HISS predicts that Hf2S4SeTaTe [Cm] has a calculated energy gap of 0.00 eV.

DFT-HSE06 gives the (001) surface of TlFeBr4 (thallium iron bromide) [Pnna] (10.1 Å thin film) (remark: not the ground state) a calculated energy gap of 2.93 eV.

HISS gives the (010) surface of Ta6W5Mo intermetallic [Immm] (20.4 Å thin film) a calculated energy gap of 0.00 eV.

optB86b-vdW gives TaV3Fe4P4 (tantalum vanadium iron phosphide) [Pm] a calculated energy gap of 0.00 eV.

HISS+SOC gives the (101) surface of Ca3W2N6 (calcium tungsten nitride) [I4/mmm] (7.6 Å thin film) a calculated energy gap of 2.03 eV.

DFT-HSE06 gives the (10-10) surface of YbAuSb [P63mc] (8.1 Å film) (remark: doubtful) a calculated energy gap of 0.40 eV.

SOGGA gives the (101) surface of NbAu4 [I4/mmm] (11.4 Å film) a calculated energy gap of 0.00 eV.

HSE12 predicts that Ta4FeZn [P4/mcc] has a calculated energy gap of 0.00 eV.

DFT-HSE06 predicts that SrRh2 intermetallic [P6_3/mmc] has a calculated energy gap of 0.00 eV. Measurements on SrRh2 (Fd-3m) find a band gap of 0 eV (a metal, no gap).

DFT-HSE06 predicts that the (10-10) surface of Y3PdZn3Si2 (yttrium palladium zinc silicide) [P-62m] (11.7 Å thin film) has a calculated energy gap of 0.00 eV.

DFT-HSE06 predicts that Hf2MnIr [P4/mmm] has a calculated energy gap of 0.00 eV.

DFT-HSE06 gives the (100) surface of YbCu2Si2 [I4/mmm] (3.9 Å film) a calculated energy gap of 0.00 eV. Experiment gives bulk YbCu2Si2 (I4/mmm) a band gap of 0 eV (a metal, no gap).

DFT (LDA) predicts that a film, in (11-20) orientation, of WTi2VC4 (tungsten titanium vanadium carbide) (thickness t ≈ 8 Å) has a calculated energy gap of 0.00 eV.

optB86b-vdW gives Nb5Te (niobium telluride) [Cmmm] a calculated energy gap of 0.00 eV.

DFT-r2SCAN gives the (010) surface of ScAlGe (scandium aluminum germanide) [Cmcm] (4.9 Å thin film) a calculated energy gap of 0.00 eV.

HSE06+D3 predicts that ZrPt2Se5Te [Cm] has a calculated energy gap of 1.01 eV.

DFT-HSE06 gives BaCu4P2 (barium copper phosphide) [C2/m] a calculated energy gap of 0.00 eV.

DFT-HSE06 predicts that a (110) film of ZrAu2Ga (about 9 Å thick, with Pd for the outermost Au) has a calculated energy gap of 0.00 eV.

DFT-HSE06 predicts that the (001) surface of KAgF3 (potassium trifluoroargentate(II)) [Pnma] (12.0 Å thin film) has a calculated energy gap of 0.00 eV.

DFT-HSE06 predicts that CdGeK2SSe3 [Cm] has a calculated energy gap of 3.03 eV.

DFT-HSE06 predicts that the (100) surface of InGa4P2As3 [I-4m2] (6.0 Å film) has a calculated energy gap of 0.82 eV.

r2SCAN+D3(BJ) gives a two-dimensional crystal of S2Se2VZr [P2/m] (2-layer slab) a calculated energy gap of 0.00 eV.

DFT-r2SCAN predicts that Sc5RhGa4 intermetallic [P4/mmm] has a calculated energy gap of 0.00 eV.

DFT-HSE06 predicts that the (100) surface of As2GaIn4P3 [Imm2] (6.2 Å thin film) has a calculated energy gap of 1.19 eV.